r2SCAN meta-GGA predicts that Ba2TiTaO6 [Fm-3m] has a cell volume per atom of 13.3 Å3/atom.

r2SCAN meta-GGA gives MgZn3S3Te [R3m] a cell volume per atom of 22.5 Å3/atom.

DFT (PBEsol) gives WCo2 [Fd-3m] (spins ferromagnetic) a cell volume per atom of 11.6 Å3/atom.

DFT (PBEsol) predicts that CoPdSi [P63/mmc, hexagonal] has a cell volume per atom of 12.0 Å3/atom.

DFT (PBEsol) predicts that PtSn4-type IrSn4 (+1% strain applied along the [001] axis) has a cell volume per atom of 22.9 Å3/atom. Experiment gives unstrained IrSn4 (I41/acd) a volume of 22.66 Å³/atom (diffraction).

rigid-ion Morse (force field) predicts that SrCu2O2 [I41/amd] (-2% biaxial strain in the (100) plane) has a cell volume per atom of 13.3 Å3/atom.

HSE06 hybrid DFT gives YScTi2V2Ir4 [C222] a cell volume per atom of 18.0 Å3/atom.

MEAM (force field) gives Mn3Co2Ni7 [Pmmm, orthorhombic] (under 12 GPa) a cell volume per atom of 10.6 Å3/atom.

PET-OMat-S (machine-learned potential) gives MnO [Cm, monoclinic] (under 6 GPa) (remark: doubtful: it relaxed to a cell whose proportions differ from the given one's by over 8%) a cell volume per atom of 13.6 Å3/atom. In experiments on MnO (Fm-3m) at ambient pressure, the volume is 10.98 Å³/atom (diffraction).

r2SCAN+D3(BJ)-ATM predicts that V4ZnC2As [P-6m2, hexagonal] (-1.5% strain applied along the [11-20] axis) has a cell volume per atom of 11.6 Å3/atom.

r2SCAN+D3(BJ) predicts that C6H14As4O4Te2 [P-1] has a cell volume per atom of 14.8 Å3/atom.

MACE-MPA-0 (machine-learned potential) gives ErPO4 [I41/amd, tetragonal] a cell volume per atom of 12.0 Å3/atom. Experimentally, it has a volume of 11.73 Å³/atom (diffraction).

DFT (PBEsol) gives orthorhombic KNbO3 a cell volume per atom of 12.8 Å3/atom. As measured, it has a volume of 12.94 Å³/atom (diffraction).

DFT (PBEsol) gives La2NiAlO6 [R-3] (spins alternating (0001) planes) a cell volume per atom of 10.9 Å3/atom.

SCAN gives full-Heusler TiFe2Ge [Fm-3m] a cell volume per atom of 11.8 Å3/atom.

PET-MAD-S 1.6 (machine-learned potential) gives Chevrel-phase Mo3Te4 (under biaxial strain of +0.8% in the (11-20) plane) a cell volume per atom of 26.6 Å3/atom. Experiment gives unstrained Mo3Te4 (R-3) a volume of 24.94 Å³/atom (293 K, diffraction).

PET-OMat-S (machine-learned potential) gives Mn4VFeTi2N2 [I4/mmm, tetragonal] a cell volume per atom of 11.0 Å3/atom.

DFT (PBEsol) gives La5CoSn [P4/mmm, tetragonal] (under biaxial strain of -2.4% in the (001) plane) a cell volume per atom of 27.3 Å3/atom.

r2SCAN meta-GGA gives Ta2Ga [I4/mmm, tetragonal] a cell volume per atom of 17.0 Å3/atom.

PET-OMat-S (machine-learned potential) gives Pd2Cu2Sn [C2/m, monoclinic] (under biaxial strain of +3% in the (001) plane) a cell volume per atom of 15.4 Å3/atom.

r2SCAN-L gives Ti2Cu2GeSiSb2 [P-4m2, tetragonal] a cell volume per atom of 17.1 Å3/atom.

WC predicts that Pt5Ag [Cmmm, orthorhombic] has a cell volume per atom of 15.4 Å3/atom.

PET-OMat-S (machine-learned potential) gives PtCuO4 [I41md, tetragonal] a cell volume per atom of 10.6 Å3/atom.

MACE-MPA-0 (machine-learned potential) predicts that ZrPd2Co [P4/mmm, tetragonal] has a cell volume per atom of 15.5 Å3/atom.